Computed values

Zr in Ibam / DFT-r2SCAN / atomic volume 23 Å³ per atom; vs expt.: Zr (Im-3m): volume = 23.72 Å³/atom (diffraction)
ordered Ta0.5Nb0.5N in Cm, monoclinic / DFT-PBE / conduction-band effective mass 0.48 m_e
Hg4SSe2Te in P3m1 / DFT-PBE (remark: doubtful: it includes the strain energy of another functional's geometry) / ΔH_f -0.2 eV per atom
HgSeTeZn in Pmm2, orthorhombic / PET-OMat-S (machine-learned potential) / arithmetic mean of the Voigt and Reuss shear moduli 17.75 GPa / Hill-averaged Young's modulus 46.72 GPa / Poisson's ratio ν_H in the Hill approximation 0.316 / longitudinal wave speed c_L in a polycrystal 3.176 km/s / polycrystalline shear wave velocity 1.648 km/s / θ_D^el 176.7 K
Al2InSb3 in P3m1, trigonal / DFT-PBEsol / arithmetic mean of the Voigt and Reuss shear moduli 26.21 GPa / Hill-averaged Young's modulus 67.04 GPa / elastic constant C11 90.05 GPa / elastic constant C12 33.14 GPa / elastic constant C13 28.09 GPa
AuCu3-type LaSn3, +0.75% uniaxial strain along [001] / DFT (LDA) / lowest ω_opt(Γ) (< 0 if imaginary) 49.12 cm-1
Li2O4S in Cmcm, orthorhombic / DFT-PBE / calculated E_g (direct) 6.575 eV
TaSnS3Se, sheet, +1% biaxial strain in its plane / PW91 (remark: doubtful) / workfunction 5.5 eV